| Crystal | Symmetry | Method | Density of states N(E) averaged over approximately EF ± 0.4 eV [states/eV per atom] | Spin polarization near EF [%] | max. atomic spin moment ms [Bohr magnetons] | experiment |
|---|---|---|---|---|---|---|
| 2H-BaCoO3 | P63/mmc | PBEsol | 0.448 | -70.94 | 0.773 | ordered moment = 0.53 μB (hexagonal, chains of face-sharing CoO6 octahedra, for Co, neutron powder diffraction) |